Computed values

| crystal | space group | case | theory | remark | result | lab value |
|---|---|---|---|---|---|---|
| thortveitite-type In2Ge2O7 | C2/m | (110) surface, 5.3 Å film | PBE | - | electron affinity 5.8 eV | - |
| Sn3Si5 | P3m1 | - | PBEsol | - | lattice parameter along the a axis 4.076 Å; unit cell dimension c 13.78 Å | - |
| rhombohedral CrCl3 | R-3 | sheet, 2 layers | LDA | - | largest on-site spin moment 2.693 Bohr magnetons | - |
| In₂AlGaP₂As₂ | Fmm2 | iron replacing aluminum, sublattice concentration 1/4 | AM05 | doubtful: the moment doesn't fit the electron count, so bands are partly filled on this k-mesh | total spin magnetic moment of the cell 4.487 Bohr magnetons; largest on-site spin moment 3.278 Bohr magnetons | - |
| GeS (112̄0) | R3m | 11.3-Å-thick slab | HSEsol | - | electron affinity 4.0 eV | GeS (Pnma): electron affinity 4.11 eV (photoemission ionisation energy minus band gap) |
| GaAs (110) | - | 8.1-Å-thick slab | PBE | - | E_surf 0.6 J m⁻² | surface energy 0.86 J/m² (zinc-blende, (110) face) |
| TeO₃ (112̄0) | R3̄c | 12.6-Å-thick slab | PBE+D4 | - | electron affinity 8.6 eV | - |
| PtZnAl₄ (100) | I422 | 12.3-Å-thick slab | PET-OMat-S (machine-learned potential) | - | E_surf 0.9 J m⁻² | - |
| RuCoNi2Si8 | Cmmm | Cu substituting for Ni, 1 in 4 | r2SCAN | - | average DOS within approximately ±0.4 eV of the Fermi level 0.226 states/eV per atom | - |
| Ge₃Si₅ | Amm2 | - | LDA | - | ΔH_f 0.0 eV atom⁻¹ | - |
| ScSbSe₂Te | R3m | 2D sheet, layer number N = 1 | PBE+D3(BJ) | - | ΔH_f -0.7 eV atom⁻¹ | - |
| Sc2AlN3 | P-3m1 | (10-10) surface, 10.8 Å film | PBE | - | electron affinity 3.0 eV | - |